Calculated properties

Q: What does DFT-PBEsol give for hexagonal Sr<sub>3</sub>BPO<sub>3</sub> (P6<sub>3</sub>/mmc) (on the lattice of Ba3BPO3)?
A: The bulk modulus B<sub>0</sub> is 31 GPa.

Q: What does LDA (VWN) give for hexagonal LaPd<sub>2</sub>Ga<sub>3</sub> (P6/mmm) (+2.4% biaxial strain in the (10-10) plane)?
A: The DOS within ~0.2 eV of E<sub>F</sub> is 0.411 states/eV per atom.

Task: estimate the r2SCAN+rVV10 result for rhombohedral ordered In<sub>0.25</sub>Ga<sub>0.5</sub>Al<sub>0.25</sub>Sb (R3m) (remark: doubtful: the gap is so narrow that the bands may be inverted).
Answer: electron band mass 0.02 m0

Q: What does DFT (r2SCAN) give for tetragonal Cu<sub>4</sub>O<sub>3</sub> (I4<sub>1</sub>/amd)?
A: The DOS within ~0.4 eV of E<sub>F</sub> is 0.238 states/eV per atom, the spin polarization P close to the Fermi level is -8.52 % and the largest local spin magnetic moment μ<sub>spin</sub> is 0.557 μ_B.
Experiment gives it an ordered moment of 0.46 μB (single crystal, for Cu, single-crystal neutron diffraction).

Task: estimate the DFT (LDA) result for hexagonal magnesium telluride (MgTe) (P6<sub>3</sub>/mmc) (at 8 GPa).
Answer: calculated direct band gap 0.615 eV
As measured, MgTe (F-43m) at ambient pressure has a band gap of 3.6 eV.

Q: What does DFT (r2SCAN) give for HfV3S4O4 (Cmmm) (on the lattice of HfW3S4O4)?
A: The total magnetic moment per atom is 0.27 μB per atom.

Q: What does DFT-PBEsol give for CaZnO2 (P-4m2) (-1.5% biaxial strain in the (001) plane)?
A: The out-of-plane strain ε<sub>⊥</sub> for the (001) orientation is 4.875 %.

Task: estimate the DFT-PBEsol result for tetragonal divanadium nitride (V<sub>2</sub>N) (I4<sub>1</sub>/amd) (on the lattice of Mo2N).
Answer: DOS within ~0.2 eV of E<sub>F</sub> 1.043 states/eV per atom

Task: estimate the PET-OMAD-S (machine-learned potential) result for tetragonal ordered Ba<sub>0.5</sub>Ca<sub>0.5</sub>Pd<sub>2</sub>Sb<sub>2</sub> (I4/mmm).
Answer: mean atomic volume 23.4 A^3/atom

Task: estimate the PBE+D3 result for α-Ga<sub>4</sub>GeO<sub>8</sub> (C2/m) (-1% biaxial strain in the (010) plane).
Answer: electron band mass 0.26 m0

Q: What does DFT-PBEsol give for rhombohedral Ir<sub>6</sub>GeAs (R-3m)?
A: The DOS within ~0.2 eV of E<sub>F</sub> is 0.811 states/eV per atom.

Q: What does DFT (r2SCAN) give for Al2Cu (P-3m1)?
A: The mean atomic volume is 14.3 A^3/atom.
In the lab, Al2Cu (I4/mcm) shows a volume of 14.96 Å³/atom (diffraction).

Q: What does DFT-PBEsol give for Cs4NaLiSb2Cl12 (I4/mmm)?
A: The lattice parameter a is 10.63 Å, the lattice constant c is 10.58 Å, the calculated density is 3.418 g/cm³, the mean nearest-neighbour (NN) spacing is 2.819 Å, the smallest first-neighbour distance of cesium is 3.750 Å and the distance from Cs to its farthest first-shell neighbor is 3.764 Å.

Task: estimate the CHGNet 0.3.0 (machine-learned potential) result for Mo2Co2Ni (I4/mmm) (+2.25% biaxial strain in the (110) plane).
Answer: strain energy per atom 4.443 meV atom⁻¹ and half-trace of the in-plane stress tensor (compression negative) 2.227 GPa

Task: estimate the LAK result for V3NiSi4 (R3).
Answer: DOS within ~0.2 eV of E<sub>F</sub> 0.618 states/eV per atom

Task: estimate the DFT-PBE result for orthorhombic silver tantalate (AgTaO<sub>3</sub>) (Cmcm).
Answer: E<sub>f</sub> -1.93 eV per atom

Task: estimate the GFN1-xTB (tight binding) result for monoclinic ordered InP<sub>0.375</sub>As<sub>0.625</sub> (Pm) (Pm order with 33% unlike pairs).
Answer: mean atomic volume 27.5 A^3/atom

Task: estimate the vdW-DF-C09 result for BaSnP2O8 (C2/m) (-3% uniaxial strain along [010]).
Answer: electron band mass 0.69 m0

Task: estimate the PBE+U result for trigonal CuNiGaF<sub>6</sub> (P321).
Answer: E<sub>f</sub> -2.29 eV per atom

Q: What does DFT-PBE give for kappa-phase Hf<sub>9</sub>Mo<sub>4</sub>Fe?
A: The mean atomic volume is 19.6 A^3/atom.

Q: What does DFT-PBEsol give for trigonal ordered Hf<sub>0.5</sub>Zr<sub>1.5</sub>CrN<sub>3</sub> (P-3m1) (on the lattice of HfZr3Mo2N6) (remark: doubtful)?
A: The mean nearest-neighbour (NN) spacing is 2.212 Å and the mean Cr-site bond distance (CN = 6) is 2.132 Å.

Task: estimate the DFT-PBE result for rhombohedral SrTiNi<sub>2</sub>Sb<sub>2</sub> (R3m).
Answer: DOS within ~0.2 eV of E<sub>F</sub> 0.322 states/eV per atom

Task: estimate the DFT (LDA) result for α-LiH2N (I-4).
Answer: m<sub>h</sub>* (harmonic average over directions) 4.211 m0

Q: What does DFT-PBE give for hexagonal ordered Ta<sub>0.5</sub>Nb<sub>0.5</sub>Co<sub>2</sub> (P-6m2) (spins alternating (11-20) planes) (remark: doubtful)?
A: The largest local spin magnetic moment μ<sub>spin</sub> is 0.000 μ_B.

Q: What does DFT-PBE give for orthorhombic CaMg<sub>4</sub>Fe (Pmma)?
A: The lattice parameter a is 8.790 Å, the b-axis length is 4.208 Å and the lattice constant c is 7.625 Å.

Task: estimate the PW91 result for tetragonal Mg<sub>4</sub>CuO<sub>5</sub> (I4/mmm) (remark: doubtful: it includes the strain energy of another functional's geometry).
Answer: E<sub>f</sub> -2.32 eV per atom

Q: What does DFT-PBEsol give for a two-dimensional crystal of CaCdCl<sub>4</sub> (remark: without LO-TO splitting)?
A: The maximum zone-center phonon frequency (no LO-TO splitting) is 279 1/cm.

Q: What does optB88-vdW give for trigonal GeBi<sub>3</sub>SbTe<sub>7</sub> (P3m1)?
A: The E<sub>f</sub> is -0.20 eV per atom.

Q: What does PET-OMAD-S (machine-learned potential) give for cubic RuRhGa<sub>2</sub> (Fm-3m) (on the lattice of RuCoGa2)?
A: The aggregate compressional wave velocity V<sub>P</sub> is 6.266 km/s, the aggregate shear-wave velocity V<sub>S</sub> is 3.281 km/s and the Debye temperature (elastic) is 471.5 K.

Q: What does PET-OMat-S (machine-learned potential) give for Al3PAsSb (Imm2)?
A: The Debye temperature (elastic) is 363.9 K.

Task: estimate the DFT (r2SCAN) result for triclinic ordered Sn<sub>0.75</sub>Ge<sub>0.75</sub>Si<sub>1.5</sub>N<sub>4</sub> (P1) (-2.25% biaxial strain in the (010) plane, other dimensions held).
Answer: electron band mass 0.37 m0

Q: What does DFT (LDA) give for PbZnSSe (Amm2)?
A: The E<sub>f</sub> is -0.36 eV per atom.